First-principles data

Compound	Symmetry	Case	Functional	Remark	Result	experiment
La₈Ir₅Ag	I4̄	-	r2SCAN	-	5d-projected electron count per La site in the occupied bands 2.1; centre of gravity of the occupied La 5d states with respect to the Fermi energy -2.46 eV; 4f-projected electron count per La site in the occupied bands 0.2; centre of gravity of the occupied La 4f states with respect to the Fermi energy -2.12 eV; 5d-projected electron count per Ir site in the occupied bands 8.1; centre of gravity of the occupied Ir 5d states with respect to the Fermi energy -2.46 eV	-
CsKUSe₄	Cmcm	-	r2SCAN+rVV10	-	Fermi-level density of states g(EF) in the presence of SOC 0.07 per eV per atom	-
HfRhSn	P6̄2m	-	r2SCAN	-	average interband contribution to Im(ε) in the 800–2500 nm range 16	-
Ca2TiO(PO4)2	Cc	-	r2SCAN	-	mean Bader atomic volume of calcium 12.1 Å³; mean Bader atomic volume of titanium 6.8 Å³; mean Bader atomic volume of phosphorus 2.7 Å³; mean Bader atomic volume of oxygen 13.7 Å³	-
ZrMnGa	Imma	-	r2SCAN	-	ħω_p (intraband, unscreened) 3.62 eV; smallest eigenvalue of the unscreened plasma frequency tensor 3.26 eV; lowest-energy plasmon 16.28 eV; absorptance averaged over the solar spectrum in the opaque limit 45 %; fraction of daylight transmitted by a 10-nm-thick film 28 %; hyperbolic window width 0.00 eV	-
Ac₄PdO₇	C2/m	-	r2SCAN	-	mean Bader effective charge QB of Pd 0.73 e; mean Bader effective charge QB of Ac 2.22 e; mean Bader effective charge QB of O -1.37 e	-
ordered Mg₀.₅Zn₀.₅Mn₂S₄	I4̄m2	-	r2SCAN	elastically unstable	calculated density 3.57 g/cm³	-
Cs₃FeS₃	Cmce	-	r2SCAN+rVV10	-	heat of formation -1.23 eV atom⁻¹	-
manganese(III) arsenate (MnAsO₄)	Cc	-	r2SCAN+U	-	local magnetic moment on Mn 3.38 μ_B	-
SrCePd₂Sn₄	Amm2	-	r2SCAN	-	cell volume per atom 25.6 Å³ per atom	-
ordered W₂.₅Mo₀.₅Al	P4̄m2	-	r2SCAN	-	calculated bandgap 0.00 eV	-
Rb2PbBr3Cl	Immm	-	r2SCAN+rVV10	-	conduction-band effective mass along b 0.097 m_e; a-axis electron effective mass 0.93 m_e	-
Mg2B2O5	P-1	-	r2SCAN	-	bandgap pressure coefficient αP 62.9 meV/GPa; calculated volumetric deformation potential of the energy gap -7.59 eV; calculated dE_g^dir/d ln V -7.59 eV; bulk modulus of elasticity 121 GPa	-
K₃WF₇	Cm	-	r2SCAN+U	-	shortest W–F distance 2.01 angstrom; shortest K–F distance 2.52 angstrom	-
YbCu₂	P6₃/mmc	-	r2SCAN	-	cell volume per atom 16.2 Å³ per atom	YbCu2 (Imma): volume = 18.22 Å³/atom (diffraction)
Fe₃CoAl₄	P4/mmm	-	r2SCAN	-	K0 145 GPa	-
AgSb	Cmcm	-	r2SCAN+rVV10	-	L* 87; color coordinate a* 0.00; CIELAB yellow-blue coordinate b* 4; C*ab 4	-
RbK₂PtO₂	Pnnm	-	r2SCAN	-	4p-projected electron count per Rb site in the occupied bands 6.0; normalized first moment of the occupied Rb 4p projected density of states about the VBM -12.25 eV; 3p-projected electron count per K site in the occupied bands 5.9; normalized first moment of the occupied K 3p projected density of states about the VBM -14.51 eV; 5d-projected electron count per Pt site in the occupied bands 8.6; normalized first moment of the occupied Pt 5d projected density of states about the VBM -2.67 eV	-
LiCaInN2	P21/c	-	r2SCAN	-	average electron effective mass 0.23 m_e	-
Y₃TaRu₄	P4/mmm	-	r2SCAN	-	shortest Ta–Ru distance 2.75 angstrom; shortest Y–Ru distance 2.87 angstrom	-
C₃₂H₂₈N₆NiO₄	P1̄	-	r2SCAN+rVV10 shifted to the HSE06 gap	-	principal refractive index at 589 nm (17° from b) 1.64; refractive index at 589 nm approximately along c* 1.87; refractive index at 589 nm for light polarized at 21° to a 1.89	-
La₂Pd₄InSn	P3̄m1	-	r2SCAN	-	mean Bader effective charge QB of La 1.56 e; mean Bader effective charge QB of Pd -0.85 e; mean Bader effective charge QB of In 0.27 e; mean Bader effective charge QB of Sn 0.02 e	-
CaPd₂Zn₂	I4/mmm	-	r2SCAN	-	optical absorption per unit volume of a small spherical particle in water between 400 and 700 nm 30 μm²/μm³; optical absorption per unit volume of a small spherical particle in water between 700 and 1350 nm 3.9 μm²/μm³	-
calcite-type chromium orthoborate	-	-	r2SCAN+U	-	effective density of states in the valence band at room temperature 2.7e+20 cm^-3; splitting between the top valence band and the next same-spin band 0.06 eV; absolute energy difference between the majority- and minority-spin VBMs 1.11 eV	-
TiCuSn	P6₃/mmc	119Sn nuclear gamma resonance (NGR) spectrum	r2SCAN	-	Sn Mössbauer isomer shift with respect to CaSnO₃ or SnO₂ 1.54 mm/s; ΔEQ(Sn) -0.88 mm/s; electric field gradient Vzz at Sn 10.7 ×10²¹ V/m²; (Vxx − Vyy)/Vzz at the Sn site 0.01	-
Tl₂AgMnBr₆	R3̄	-	r2SCAN+U+rVV10	-	heat of formation -0.85 eV atom⁻¹	-
Sc₆SbAs₃S₂	C2/m	-	r2SCAN	metallic, and in good metals electrons carry most of the heat	B/G ratio 1.49; P-wave velocity VP 6.04 km s⁻¹; transverse sound velocity 3.60 km s⁻¹; mean acoustic wave velocity 3.98 km s⁻¹; ΘD 434 K; minimum lattice thermal conductivity κ_min 0.99 W/(m K)	-
RaSi₄O₉	P6̄c2	-	r2SCAN+SOC	-	VB spin splitting 3 meV; energy separation of the spin-split conduction bands 0.00 meV	-
Pd₂AuBi	P4/mmm	-	HSE06	-	calculated bandgap 0.00 eV	-
Ti₂RhPt₆	C2/m	-	r2SCAN	-	ħω_p (intraband, unscreened) 3.66 eV; smallest eigenvalue of the unscreened plasma frequency tensor 3.23 eV; absorptance averaged over the solar spectrum in the opaque limit 35 %; fraction of daylight transmitted by a 10-nm-thick film 12 %; hyperbolic window width 0.00 eV; average interband contribution to Im(ε) in the 800–2500 nm range 55	-
Ba3Fe2NbO9	P-3m1	-	r2SCAN+U	-	Drude plasma energy ħΩ_p 1.11 eV; root-mean-square Fermi velocity 2.47 ×10⁵ m/s; ρ0λ product 109 ×10⁻¹⁶ Ω m²; lowest free-carrier plasma energy 0.87 eV; largest principal plasma frequency 1.21 eV; electrical resistivity times electron mean free path (ρ·λ) for transport along the best axis 96.0 ×10⁻¹⁶ Ω m²	-
ScRuSb	Pnma	-	r2SCAN	-	Fermi-level density of states g(EF) in the presence of SOC 0.20 per eV per atom	-